Calculated properties

- GeTi3O8 (R3m): rigid-ion Morse (force field) mean atomic volume 23 Å3/atom
- LiNbO2S (No. 9): PBEsol mean atomic volume 13 Å3/atom
- ordered Hf0.5Zr0.5O2 (No. 115), ε_biax = -0.5% in the (001) plane: MACE-MPA-0 (machine-learned potential) mean atomic volume 11 Å3/atom
- Cd4AgGaO6 (No. 10): r2SCAN mean atomic volume 13 Å3/atom
- ordered Sn0.125Si0.875C (No. 160), +2% strain applied along the [11-20] axis: PBE mean atomic volume 11 Å3/atom
- Mg3Al2N4 (No. 15), +2.4% strain applied along the [100] axis: PBE mean atomic volume 11 Å3/atom
- grattarolaite (Fe3PO7) (R3m): PBE (remark: not the ground state) mean atomic volume 12 Å3/atom [experiment: volume = 11.54 Å³/atom (diffraction)]
- Ti2Ga (No. 194): PET-MAD-S 1.6 (machine-learned potential) mean atomic volume 16 Å3/atom [experiment: volume = 16.15 Å³/atom (diffraction)]
- ordered Ge0.375Si0.625 (No. 38), ε_biax = +4.5% in the (001) plane: LAK mean atomic volume 23 Å3/atom
- TiS2 (No. 164), ε_biax = -1.5% in the (0001) plane: GFN1-xTB (tight binding) (remark: doubtful: it relaxed to a cell whose proportions differ from the given one's by over 8%) mean atomic volume 17 Å3/atom [experiment: unstrained TiS2 (P-3m1): volume = 19.14 Å³/atom (diffraction)]
- AlNbO4 (No. 88): SevenNet-l3i5 (machine-learned potential) mean atomic volume 10 Å3/atom
- ordered Zr0.5Ti0.5O2 (No. 119): PBE mean atomic volume 13 Å3/atom
- MgZn4O5 (P3m1), +1% uniaxial strain along [1-100]: rigid-ion Morse (force field) mean atomic volume 12 Å3/atom
- HgZn3Se2Te2 (No. 25): PBEsol mean atomic volume 27 Å3/atom
- novgorodovaite (CaCH2O3Cl), ε_biax = -1.5% in the (001) plane: PET-OMat-S+D3(BJ) (machine-learned potential) mean atomic volume 12 Å3/atom [experiment: unstrained CaCH2O3Cl (C2/m): volume = 11.88 Å³/atom (diffraction)]
- Cd2Hg2S3Se (P3m1): r2SCAN mean atomic volume 27 Å3/atom
- HfZr2TiO8 (No. 6), +1.2% strain applied along the [100] axis: PBEsol mean atomic volume 20 Å3/atom
- rutile GeO2 (No. 136): LDA mean atomic volume 9 Å3/atom [experiment: volume = 9.23 Å³/atom (diffraction)]
- WN (No. 186): MACE-MPA-0 (machine-learned potential) mean atomic volume 12 Å3/atom [experiment: WN (P-6m2): volume = 10.23 Å³/atom (diffraction)]
- W3MoGeSi7 (Cm): PBEsol mean atomic volume 14 Å3/atom
- KLuF4 (R-3m): PBEsol (remark: doubtful) mean atomic volume 15 Å3/atom
- ordered Hf0.75Ti0.25S2 (No. 10): PET-OMAD-S+D3(BJ) (machine-learned potential) mean atomic volume 19 Å3/atom
- Ni3Ag2Cu (No. 156): PET-OMat-S (machine-learned potential) mean atomic volume 13 Å3/atom
- FeMg2TaO6 (No. 225): PBEsol mean atomic volume 11 Å3/atom
- ordered W0.5Mo0.5 (No. 65): PBE mean atomic volume 16 Å3/atom
- ordered Si0.5Sn0.5 (No. 160): PBEsol mean atomic volume 27 Å3/atom
- SrPb (No. 63): PBE+D3 mean atomic volume 37 Å3/atom [experiment: volume = 35.66 Å³/atom (diffraction)]
- SnGe3Si2N8 (No. 6), ε_biax = +1% in the (001) plane: PBEsol mean atomic volume 12 Å3/atom
- GeTiO4 (No. 216), ε_biax = -1.5% in the (001) plane: PET-OMat-S (machine-learned potential) mean atomic volume 23 Å3/atom
- In2Ga3AlN6 (No. 8), ε_biax = +3% in the (001) plane: SevenNet-l3i5 (machine-learned potential) mean atomic volume 13 Å3/atom
- La2Sb (No. 139), ε_biax = +0.8% in the (001) plane: PET-OMAD-S (machine-learned potential) mean atomic volume 32 Å3/atom [experiment: unstrained La2Sb (I4/mmm): volume = 32.32 Å³/atom (diffraction)]
- MgZn2Te3 (Cm), +3% uniaxial strain along [100]: r2SCAN mean atomic volume 31 Å3/atom